First-principles data

1. Mo$_2$AlRh (No. 123): r2SCAN average volume per atom 14.7 Å³ per atom
2. Ba$_2$Mg$_3$Al (No. 166): mBEEF average volume per atom 31.4 Å³ per atom [measured: Ba2Mg3Al (P63/mmc): volume 29.41 Å³/atom (293 K, diffraction)]